Calculated properties

revPBE predicts that B2 MgY (space group Pm-3m, no. 221) (starting from the CsCl-type structure) has a calculated band gap of 0.00 eV.
HSE06@PBE gives monoclinic SnSi2O6 (space group C2, no. 5) a calculated band gap of 5.28 eV.
HSE06@PBE gives monoclinic Ge4S2SeTe (space group Pm, no. 6) (ε_[100] = +1%, uniaxial) a calculated band gap of 1.06 eV.
DFT-PBEsol predicts that cubic LiBiHfTiO6 (space group F-43m, no. 216) (pressure: 12 GPa) has a calculated band gap of 1.49 eV.
HSE06@PBE predicts that a 2D sheet of Sn2Ge2S3Te has a calculated band gap of 0.61 eV.
When MgZn2O3 (alloy, P63mc) is measured, the band gap is 3.99 eV (film, optical transmission). HSE06@PBE gives tetragonal MgZn2O3 (space group I-4m2, no. 119) a calculated band gap of 3.24 eV.
DFT (r2SCAN) gives a 2D sheet of MoS2 (keeping the MoSe2 lattice) a calculated band gap of 0.76 eV.
Experimentally, SiC (P63mc) has a band gap of 3.2 eV (4H, 300 K). PBE0@PBE gives 4H-SiC (space group P63mc) a calculated band gap of 3.84 eV.
HSE06@PBE gives trigonal MgZn4CdO6 (space group P3m1, no. 156) (+1.6% biaxial strain in (0001), no Poisson relaxation) a calculated band gap of 1.89 eV.
GLLB-SC predicts that trigonal SnSi5C6 (space group P3m1, no. 156) (under biaxial strain of -2.4% in the (0001) plane) has a calculated band gap of 1.42 eV.
HSE03 gives a sheet of MgNiClBr3 a calculated band gap of 3.20 eV.
When MoSSe (P3m1) is measured, the band gap is 1.96 eV (film, 1 layer, 13 K, scanning tunnelling spectroscopy). GW (G0W0 from PBE) gives trigonal MoSSe (space group P-3m1, no. 164) a calculated band gap of 0.88 eV.
GFN1-xTB (tight binding) predicts that GeSi7C8 (space group Pm) has a calculated band gap of 2.36 eV.
DFT (r2SCAN) predicts that tetragonal Ca5Si3 (space group I4/mcm, no. 140) has a calculated band gap of 0.00 eV.
DFT-PBE gives tetragonal Pt2Ag2AlAs (space group P4mm, no. 99) a calculated band gap of 0.00 eV.
DFT-PBEsol predicts that orthorhombic TiTaAl6 (space group Cmmm, no. 65) (under biaxial strain of +3% in the (010) plane) has a calculated band gap of 0.00 eV.